Compound, Symmetry, System, Method, Remark, Result, observed
CaV4O8, P1, "neutral O interstitial, 26-atom cell", mBEEF, -, density of states within about 0.4 eV of the Fermi level 0.250 states/eV per atom; spin polarisation near the Fermi level 98.76 %; net spin moment of the cell 10 μB; largest spin moment on one atom 1.670 μB, -
In6TeSeF14, Cm, -, B3LYP, doubtful: it includes the strain energy of another functional's geometry, energy of mixing from In3SeF7 and In3TeF7 in the P3m1 structure -0.102 meV/atom, -
Pd3Pt2, I4/mmm, "neutral Pt-site vacancy (V_{Pt}), 25-atom supercell", DFT (r2SCAN), -, mean outward shift of the defect site's first shell of neighbours -0.040 Å; largest shift of a host atom 0.067 Å, -
Ge2Si, P-3m1, "neutral Li interstitial, 24-atom cell", DFT (r2SCAN), -, largest shift of a host atom 0.090 Å, -
(10-10)-oriented Cu4Pd7Ti surface, P-3m1, 3.7 Å thick film, DFT (r2SCAN), -, work function 4.71 eV, -
RhIrHfSc, F-43m, "Ag on the Rh site (Ag_{Rh}), on 1 of 8 sublattice sites", MACE-MPA-0 (machine-learned potential), -, substitution energy 1.76 eV, -
Al2ScLa, Fm-3m, "neutral Sc-site vacancy (V_{Sc}), 32-atom supercell", DFT (r2SCAN), -, density of states within about 0.4 eV of the Fermi level 0.485 states/eV per atom, -
(100)-oriented ZnHg2STe2 surface, I-4m2, 4.3 Å thick film, r²SCAN+D3(BJ)-ATM, -, electron affinity 4.04 eV, -
MnZnAsO, P4/nmm, "neutral native O interstitial (O_{i}), 32-atom supercell", DFT (r2SCAN), -, density of states within about 0.4 eV of the Fermi level 0.325 states/eV per atom; spin polarisation near the Fermi level 9.32 %; largest spin moment on one atom 4.120 μB, -
(110)-oriented Zn2CuTa surface, P4mm, 7.9 Å thick film, vdW-DF-cx, -, density of states within about 0.2 eV of the Fermi level 0.564 states/eV per atom, -
AlFeMgO4, Imma, "neutral Mg-site vacancy (V_{Mg}), 28-atom supercell", DFT (r2SCAN), -, mean outward shift of the defect site's first shell of neighbours 0.091 Å; largest shift of a host atom 0.129 Å, -
NbS, P3m1, "Hf substituting for Nb, 1 in 18", rev-vdW-DF2, -, density of states within about 0.4 eV of the Fermi level 0.595 states/eV per atom, -
Cu4AgTi3, Pmm2, -, DFT-PBEsol, -, density of states within about 0.4 eV of the Fermi level 0.799 states/eV per atom, -
Mg3RhCu2, P-3m1, "(10-10) surface, 3.8 Å film", DFT-PBEsol, -, work function 3.50 eV, -
α-V2O5, Pmmn, -, hybrid DFT (HSE06), doubtful: it relaxed to a cell whose proportions differ from the given one's by over 8%, theoretical widest gap near the Fermi level 3.736 eV; theoretical gap between filled and empty levels 3.736 eV, "optical gap = 2.31 eV (powder, diffuse reflectance)"
(10-10)-oriented BiIrY surface, P-62m, 6.6 Å thick film, DFT (r2SCAN), -, work function 3.13 eV, -
Cu3SrO4, Pm-3n, "Ga on the Cu site (Ga_{Cu}), on 1 of 12 sublattice sites", optB88-vdW, -, density of states within about 0.4 eV of the Fermi level 0.390 states/eV per atom, -
(100)-oriented Sr4SbTe2Cl surface, I4/mmm, 9.8 Å thick film, hybrid DFT (HSE06), -, ionization energy 3.89 eV, -
Al4GaInSb6, P1, "neutral Sb-site vacancy (V_{Sb}) (site 5 of 6), 24-atom supercell, referenced to the pure elements", DFT-PBEsol, -, formation energy 2.72 eV, -
Al2GaHf, I4/mmm, "neutral Hf-site vacancy (V_{Hf}), 36-atom supercell", DFT-PBEsol, -, density of states within about 0.4 eV of the Fermi level 0.353 states/eV per atom, -
(11-20)-oriented Ni4CaBaGe2 surface, P-6m2, 10.2 Å thick film, DFT (r2SCAN), -, surface energy 1.17 J/m², -
Hf6TeS, I222, -, DFT (r2SCAN), -, mean distance from S to its 9 nearest neighbours 2.833 Å, -
AuPt3Ca2Ge4, P-4m2, "neutral interstitial B atom (B_{i}), 30-atom supercell, referenced to the pure elements", DFT-PBEsol, -, formation energy 2.05 eV, -
Hf5In, P4/mmm, "Ti substituting for Hf (site 3 of 3), 1 in 20", DFT (r2SCAN), -, lattice constant a 3.126 Å; lattice constant c 13.53 Å; mean distance from the doped site to its 12 nearest neighbours 3.116 Å; change in volume per atom -1.065 %, -